First-principles data

LaZnHfAs₃ in P2₁/m; DFT (r2SCAN); volume 23.0 Å^3/atom
BeCdSe₂ in Pmn2₁; GW (G0W0@PBE); calculated lowest direct band-gap energy E_dir 2.483 eV
Pd; DFT-PBEsol; total EPC strength λ 0.327; conduction-electron mean free path at 300 K 7.671 nm
Sr₂Ag₃Al in Cm; DFT-PBEsol; vL (polycrystal) 3.513 km s⁻¹; polycrystalline transverse sound velocity 1.769 km s⁻¹; θD from elastic constants 203.7 K
CaTaNO₂ in P4mm; DFT (LDA); volume 12.6 Å^3/atom
Sr₆Al₄As₅P₃ in P1; DFT-PBEsol; calculated bandgap 1.14 eV
Al₂BP₃ in I4̄m2; PET-OMAD-S (machine-learned potential); bulk modulus 101 GPa
RuCo₂Al₃ in P4/mmm; DFT (r2SCAN) (remark: without LO-TO splitting); maximum zone-center phonon frequency (no LO-TO splitting) 423 cm-1
ZnAl₂SnO₆ in R3; rigid-ion Morse (force field); single-crystal elastic constant C44 81.38 GPa; Poisson's ratio from the Hill-averaged bulk and shear moduli 0.295; vL (polycrystal) 7.645 km s⁻¹; polycrystalline transverse sound velocity 4.119 km s⁻¹; θD from elastic constants 642.5 K
Ca₂NbO₄ in I4/mmm; DFT (r2SCAN); volume 13.5 Å^3/atom
beta-V₂O₅, +2.4% (001) biaxial strain; r²SCAN+D3(BJ); strain-induced change in total energy 9.866 meV per atom; mean in-plane stress (negative in compression) 5.507 GPa
Cu₆SnSb in Fm3̄m, fixed Rh₆SnSb cell; hybrid DFT (HSE06); calculated bandgap 0.00 eV
NiSi₂P₃ in Imm2; optPBE-vdW (remark: doubtful: it includes the strain energy of another functional's geometry); enthalpy of formation -0.26 eV/atom
Rh₃PtGa₂ in P2/m, +2% (001) biaxial strain; HISS; electronic density of states near the Fermi level (within about 0.2 eV) 0.433 states/eV per atom; strain-induced change in total energy 12.78 meV per atom; mean in-plane stress (negative in compression) 6.650 GPa
YTaSb in P4/nmm, fixed YHfSb cell; DFT-PBEsol; ρ0λ along c 32.79 10⁻¹⁶ Ω m²
TiRh₄Zn₂Mg in P4/mmm; r²SCAN+D3(BJ); enthalpy of formation -0.70 eV/atom
BGe₂P in I4̄2d; RPA@r²SCAN; enthalpy of formation -0.05 eV/atom
PbGe₈Si₃ in P3m1; DFT (r2SCAN); volume 23.4 Å^3/atom
InAlSe₂ in Pnma; DFT (LDA); direction-averaged hole mass mh (harmonic mean) 0.620 m₀
In₇AlP₈ in F4̄3m; DFT (r2SCAN) (remark: without LO-TO splitting); maximum zone-center phonon frequency (no LO-TO splitting) 376 cm-1
TiPt in Cmcm; DFT (r2SCAN) (remark: doubtful: it relaxed to a cell whose proportions differ from the given one's by over 8%); electronic density of states near the Fermi level (within about 0.2 eV) 0.362 states/eV per atom; mean Fermi velocity ⟨vF⟩ 3.231 10⁵ m/s; polarization-averaged intraband plasma energy 3.003 eV; directionally averaged resistivity–mean free path product 28.67 10⁻¹⁶ Ω m²
In₃Al₂Sb₃As₂ in R3m, 1.5 GPa; DFT (r2SCAN) (remark: without LO-TO splitting); maximum zone-center phonon frequency (no LO-TO splitting) 357 cm-1
NiV₂O₆ in C2/m; optB86b-vdW; net magnetic moment μ 0.22 μ_B/atom
Pb3S2Se in C2/c, -2.4% biaxial strain in the (001) plane, other dimensions held; DFT (r2SCAN) (remark: without LO-TO splitting); maximum zone-center phonon frequency (no LO-TO splitting) 223 cm-1
TiBiS₂ in P6̄m2; AM05+SOC; electronic density of states near the Fermi level (within about 0.2 eV) 0.644 states/eV per atom; largest single-site spin moment (m_max) 0.406 Bohr magnetons; maximum on-site orbital magnetic moment (absolute value) 0.016 Bohr magnetons
Cd4HgSeTe4 in Imm2; vdW-DF-cx; enthalpy of formation -0.25 eV/atom
GeS₂ in I4̄2d, -2.4% strain applied along the [110] axis; hybrid DFT (HSE06); calculated bandgap 3.81 eV; vs observed: unstrained GeS2 (phase not stated): band gap 3.4 eV
RbHS in Cmcm, 1.5 GPa; DFT (r2SCAN); calculated lowest direct band-gap energy E_dir 3.736 eV
cubic perovskite CsCdCl₃; GW (G0W0@HSE06); calculated lowest direct band-gap energy E_dir 5.065 eV; vs observed: CsCdCl3 (P63/mmc): optical gap 4.75 eV (optical absorption)
delafossite LaCuO₂ in R3̄m, +2.4% (0001) biaxial strain; PET-OMAD-S (machine-learned potential) (remark: without LO-TO splitting); maximum zone-center phonon frequency (no LO-TO splitting) 627 cm-1; vs observed: unstrained LaCuO2 (3-layer polytype, R-3m): highest zone-centre phonon 652 cm⁻¹ (powder, Raman)
In2SbP in P-4m2; DFT (r2SCAN); density 5.252 g/cm^3; mean NN distance 2.656 angstrom; mean P–neighbor distance (4 nearest neighbors) 2.612 angstrom; mean Sb–neighbor distance (4 nearest neighbors) 2.789 angstrom
HfZrMo2 in Fm-3m; DFT (r2SCAN); density 10.46 g/cm^3; mean NN distance 2.876 angstrom; lattice constant a 6.643 angstrom; mean distance d_avg of the 8 nearest atoms from the Zr site 2.876 angstrom